Crystal; Space group; System; Theory; Remark; Result; expt.
InGaSe2 (indium gallium selenide); P-6m2, hexagonal; Zn_In, substituted fraction x = 1/8; PBE+D3(BJ); doubtful: the moment doesn't fit the electron count, so bands are partly filled on this k-mesh; "calculated largest spacing between adjacent energy levels near the Fermi level 0.209 eV; calculated HOMO-LUMO gap 0.000 eV"; -
CuCoTiO4; Imma; neutral Co-on-Ti antisite, 28-atom cell; PBEsol; -; "calculated largest spacing between adjacent energy levels near the Fermi level 0.394 eV; calculated HOMO-LUMO gap 0.000 eV"; -
Ge3Si3N8; Pm; Al substituting for Si (site 1 of 3), 1 in 6; r²SCAN; -; "calculated largest spacing between adjacent energy levels near the Fermi level 3.718 eV; calculated HOMO-LUMO gap 0.000 eV"; -
Ge1 Na1 O5 Ta1; C2/c, monoclinic; -; PBE0@PBE; -; "calculated largest spacing between adjacent energy levels near the Fermi level 6.056 eV; calculated HOMO-LUMO gap 6.056 eV"; -
HfTi3O8; Cmmm; neutral O vacancy (site 3 of 3), 24-atom cell; GFN1-xTB (tight binding); -; "calculated largest spacing between adjacent energy levels near the Fermi level 1.990 eV; calculated HOMO-LUMO gap 0.000 eV"; -
demicheleite-(I) (bismuth sulfoiodide); -; neutral V_I, periodic cell with 24 atoms; PBEsol; -; "calculated largest spacing between adjacent energy levels near the Fermi level 1.197 eV; calculated HOMO-LUMO gap 0.000 eV"; undoped BiSI (Pnma): band gap = 1.63 eV (band-edge photoluminescence peak at room temperature)
TiSiC2; P3m1; -; r²SCAN; -; "calculated largest spacing between adjacent energy levels near the Fermi level 1.044 eV; calculated HOMO-LUMO gap 1.044 eV"; -
Mg4SnPbO8 (magnesium tin lead oxide); F-43m, cubic; neutral V_O (next to 3 Mg and 1 Pb), periodic cell with 28 atoms; HSE06@PBE; -; "calculated largest spacing between adjacent energy levels near the Fermi level 1.824 eV; calculated HOMO-LUMO gap 1.824 eV"; -
S3 Se1 Sn1 Zr1; P3m1, trigonal; -; B3LYP; -; "calculated largest spacing between adjacent energy levels near the Fermi level 1.706 eV; calculated HOMO-LUMO gap 1.706 eV"; -
Al1 As2 Ga2 P1; P3m1, trigonal; -; vdW-DF2; -; "calculated largest spacing between adjacent energy levels near the Fermi level 0.677 eV; calculated HOMO-LUMO gap 0.677 eV"; -
ScGaAl6N8 (scandium gallium aluminum nitride); C2/m, monoclinic; C_N (next to 4 Al and 2 Ga), doped with 12.5% carbon; PBE; -; "calculated largest spacing between adjacent energy levels near the Fermi level 2.355 eV; calculated HOMO-LUMO gap 0.000 eV"; -
phosphorus (P); -; sheet, biaxially strained in-plane by +0.8%; r²SCAN; -; "calculated largest spacing between adjacent energy levels near the Fermi level 1.181 eV; calculated HOMO-LUMO gap 1.181 eV"; -
Li6F5Cl; P2/m; -; revPBE; -; "calculated largest spacing between adjacent energy levels near the Fermi level 5.359 eV; calculated HOMO-LUMO gap 5.359 eV"; -
Al2AsP; P3m1; In substituting for Al (site 5 of 6), 1 in 18; HSE06@PBE; -; "calculated largest spacing between adjacent energy levels near the Fermi level 1.760 eV; calculated HOMO-LUMO gap 1.760 eV"; -
GeBi4Te7; P-3m1; neutral Te vacancy (site 4 of 4), 36-atom cell; r²SCAN; -; "calculated largest spacing between adjacent energy levels near the Fermi level 0.589 eV; calculated HOMO-LUMO gap 0.589 eV"; undoped GeBi4Te7 (P-3m1): band gap = 0.21 eV (powder, temperature dependence of resistivity in the intrinsic region)
Cl2 Cr1 H12 I1 N4; C2/m, monoclinic; -; HSE06; -; "calculated largest spacing between adjacent energy levels near the Fermi level 4.120 eV; calculated HOMO-LUMO gap 4.120 eV; largest local spin magnetic moment μ_spin 2.932 Bohr magnetons"; -